Simulation summary

MACE-MPA-0 (machine-learned potential) predicts that cubic La6Al2NO (space group #225) has a longitudinal acoustic velocity (polycrystalline average) of 4.338 km s⁻¹, a polycrystalline shear wave velocity of 2.404 km s⁻¹ and a θD from the mean sound velocity of 269.9 K.

TASK gives orthorhombic B6NP5 (space group #25) ((001) biaxial strain, ε = +1.5%) a hole effective mass (harmonic mean over directions) of 0.254 m_e and a median of the optical transition energies of 7.019 eV.

DFT-r2SCAN predicts that hexagonal CsRbLa2O4 (space group #187) has a cell volume per atom of 20 Å3/atom.

WC gives orthorhombic H3GaNF3 (space group #39) ((010) biaxial strain, ε = +1.5%) an energy relative to the unstrained structure of 0.996 meV atom⁻¹ and a mean in-plane stress σ∥ (positive = tensile) of 1.131 GPa.

DFT-r2SCAN predicts that orthorhombic Ag2BiSbS2Cl4 (space group #38) (remark: doubtful: it includes the strain energy of another functional's geometry) has an E_form of -0.7 eV per atom.

PET-OMat-S (machine-learned potential) predicts that orthorhombic In5GaAs3Sb3 (space group #25) (+1.5% biaxial strain in (100), no Poisson relaxation) has an energy relative to the unstrained structure of 4.486 meV atom⁻¹ and a mean in-plane stress σ∥ (positive = tensile) of 1.454 GPa.

PBEsol+D3 predicts that triclinic Ag4SiGeS6 (space group #1) (uniaxial strain ∥ [100]: +1%) has a calculated minimum direct energy gap of 0.866 eV.

PET-OMat-S (machine-learned potential) predicts that rhombohedral Ta4Mo (space group #166) (remark: without LO-TO splitting) has a highest optical phonon frequency at Γ of 196 1/cm.

RPA@r²SCAN predicts that trigonal WTi2SiC4 (space group #156) has an E_form of 0.1 eV per atom.

DFT-r2SCAN predicts that Cu2FeAlO4 (space group P-31m) has a mass density of 5.359 g cm⁻³, an avg. NN distance rNN of 1.873 angstrom, a unit-cell parameter a of 5.089 angstrom and a lattice constant c of 11.35 angstrom.

DFT-HSE06 gives delta-Ni2Al3 (space group #164) a second-order elastic constant C33 of 308.1 GPa, a second-order elastic constant C44 of 98.24 GPa, an isotropic Poisson ratio (VRH) of 0.222, a longitudinal acoustic velocity (polycrystalline average) of 7.481 km s⁻¹, a polycrystalline shear wave velocity of 4.474 km s⁻¹ and a θD from the mean sound velocity of 618.9 K.

SCAN+rVV10 predicts that tetragonal yttrium vanadate (YVO4) (space group #141) ((100) biaxial strain, ε = -1%) has a conduction-band effective mass of 1.14 m_e.

rev-vdW-DF2 predicts that trigonal disodium hexafluoroiridate (Na2IrF6) (space group #162) has a calculated Eg of 0.0 eV.

MACE-MPA-0 (machine-learned potential) gives trigonal Mg3Nb6O11 (space group #164) a cell volume per atom of 12 Å3/atom. In experiments on it, the volume is 11.80 Å³/atom (diffraction).

DFT (LDA) gives KMnCl3 (space group Pm-3m) a net magnetic moment μ of 0.0 μB/atom.

DFT-r2SCAN predicts that tetragonal RbKH2I4 (space group #97) (I422 atomic arrangement with 33% mixed pairs) has an E_form of -1.0 eV per atom.

PBEsol+DMFT gives TiFeCo4 (space group F-43m) a calculated Eg of 0.0 eV.

MACE-MPA-0 (machine-learned potential) predicts that zincblende gallium mononitride (space group #216) (uniaxial strain ∥ [110]: -2.4%) has an energy relative to the unstrained structure of 5.377 meV atom⁻¹ and a uniaxial stress (tension positive) of -6.190 GPa.

DFT (LDA) predicts that BiCrI6 (space group C2) has a conduction-band effective mass of 1.36 m_e.

GLLB-SC gives RbAlP (space group C2/m) (+1.6% uniaxial strain along [010]) a conduction-band effective mass of 0.53 m_e.

r²SCAN+D3(BJ) predicts that monoclinic HfZrS2Se2 (space group #12) has an E_form of -1.7 eV per atom.

DFT (LDA) predicts that LaZrPt2Ge2 (space group P-3m1) has a density of states N(E) averaged over approximately EF ± 0.2 eV of 0.502 states/eV per atom.

DFT-r2SCAN predicts that triclinic cupric tungstate (space group #2) has a unit-cell parameter a of 4.691 angstrom, a cell length b of 4.897 angstrom, a lattice constant c of 5.875 angstrom, a mass density of 7.742 g cm⁻³, an avg. NN distance rNN of 1.854 angstrom and a smallest first-neighbour distance of oxygen of 1.787 angstrom. Experiment gives CuWO4 (P-1) a = 4.709, b = 5.845, c = 4.884 Å (triclinic cuproscheelite, powder x-ray diffraction, on the paper's own axes) and a density of 7.5 g/cm³ (298 K).

r²SCAN+SOC gives trigonal Ni8AuInSn2 (space group #156) (at 16 GPa) a density of states N(E) averaged over approximately EF ± 0.4 eV of 0.696 states/eV per atom.